First-principles data

HfZrN2O (I4mm) by HSE06 => incompressibility 168 GPa
TiSn2NbTe8 (P3m1) by rVV10 => incompressibility 33 GPa
Rb2NaZnF6 (Fm-3m, #225) by r2SCAN => incompressibility 48 GPa
Al4BAs4Sb (R3m, #160) by MACE-MPA-0 (machine-learned potential) => incompressibility 78 GPa
TaNi4 (R-3m, #166) by PET-OMat-S (machine-learned potential) => incompressibility 180 GPa
ordered Nb2WSi1.5Ge0.5 (Cm, #8) by PET-MAD-S 1.6 (machine-learned potential) => incompressibility 194 GPa
CAsF5N2OSe2 (P21/c, #14) by SevenNet-0+D3(BJ) (machine-learned potential) => incompressibility 15 GPa
rock-salt NbC by AM05 => incompressibility 320 GPa [experiment: bulk modulus 281 GPa (powder, synchrotron X-ray diffraction in a diamond anvil cell to 38 GPa)]
LiAgWO4 (I-4, #82) by PBEsol => incompressibility 39 GPa
NbNi7 (Fm-3m, #225) by SevenNet-0 (machine-learned potential) => incompressibility 215 GPa
Cd4Pd6SnPb (C2/m, #12) by PET-OMat-S (machine-learned potential) => incompressibility 100 GPa
Ti3Co3Si2Ge (P-6) by MACE-MPA-0 (machine-learned potential) => incompressibility 186 GPa
Li2ZrBr6 (P-31m, #162) by rev-vdW-DF2 => incompressibility 16 GPa
Ca2MgS3 (P-3m1, #164) by BLYP => incompressibility 58 GPa
CdGaAlSe3Te (P1, #1) by r2SCAN => incompressibility 36 GPa
Fe2CoPt2Ni (P4mm, #99) by r2SCAN => incompressibility 209 GPa
tetragonal YSi2 by r2SCAN => incompressibility 92 GPa
ordered Nb0.375Ta0.625 (P4/mmm, #123) by MACE-MPA-0 (machine-learned potential) => incompressibility 181 GPa
CaMgGa4 (P6/mmm, #191) by PET-OMAD-S (machine-learned potential) => incompressibility 48 GPa
Sr4RhAg3 (R-3m) by HSE06 => incompressibility 31 GPa
Ru2RhNi2Ti5 (R-3m, #166) by SevenNet-l3i5 (machine-learned potential) => incompressibility 188 GPa
Ca3Ag3BiP2 (P-6, #174) by PET-MAD-S 1.6 (machine-learned potential) => incompressibility 59 GPa
CuAl2PSe2 (I-4m2, #119) by SevenNet-0 (machine-learned potential) => incompressibility 70 GPa
ZrIrSi (Pnma), on the lattice of NbIrSi by PET-MAD-S 1.6 (machine-learned potential) => incompressibility 248 GPa